Formula & Symmetry & System & Functional & Remark & Result & experimental value \\
\hline
TiMo(010) & Cmmm & 9.3 Å thick film & r2SCAN+SOC & - & specific surface energy 2.33 J/m2 & - \\
Ni & - & (0001) slab, approximately 12 Å thick, with Au on the outermost Ni sites & LDA & - & theoretical bandgap energy 0.00 eV & - \\
MoReS2Se2 & P21/m & - & PBE+D3(BJ) & - & mean layer spacing 6.271 Å & - \\
ordered Mg$_{0.5}$Zn$_{0.5}$O(010) & C2/m & 4.5 Å thick film & RPBE & - & EA 3.51 eV & - \\
ordered In$_{0.4}$Ga$_{0.4}$Al$_{0.2}$P & R3m & - & PET-OMAD-S (machine-learned potential) & - & bulk modulus 72 GPa & - \\
IrTe$_2$(010) & C2/m & 8.0 Å thick film & MACE-MPA-0 (machine-learned potential) & - & specific surface energy 0.84 J/m2 & - \\
AlSb & F-43m & (110) surface, 8.7 Å film & PBE & - & ionization potential 4.85 eV & ionisation energy = 5.22 eV ((110) face) \\
W$_3$SiGe$_5$ & Fmm2 & - & MACE-MPA-0 (machine-learned potential) & - & bulk modulus 182 GPa & - \\
TlBiSeTe & R3m & (11-20) surface, 4.4 Å film & PBE & - & theoretical minimum direct band gap 1.421 eV & - \\
Cu3Au-type TiZn$_3$(111) & - & 8.9 Å thick film & optB86b-vdW & - & electron work function 4.23 eV & - \\
Sn2Si4C5Ge & P3m1 & - & MACE-MPA-0 (machine-learned potential) & - & heat of formation 0.32 eV atom⁻¹ & - \\
WMo$_2$(001) & Fmmm & 6.7 Å thick film & EAM (force field) & - & specific surface energy 2.06 J/m2 & - \\
HfTaSi(110) & Fmmm & 6.7 Å thick film & MACE-MPA-0 (machine-learned potential) & - & specific surface energy 2.07 J/m2 & - \\
ordered Cd$_{0.2}$Hg$_{0.2}$Zn$_{0.6}$S & R3m & - & PBE & doubtful: it includes the strain energy of another functional's geometry & heat of formation -0.59 eV atom⁻¹ & - \\
wurtzite InSb(11$\bar{2}$0) & - & 9.1 Å thick film & LDA & - & mean nearest-neighbour distance 2.777 Å; vertical distance between the film's topmost and bottommost nuclei 7.362 Å; shortest interatomic distance d$_{min}$ 2.763 Å & - \\
Ti$_2$PtNiSi$_2$(100) & Pmn2$_1$ & 7.4 Å thick film & r2SCAN & - & theoretical bandgap energy 0.00 eV & - \\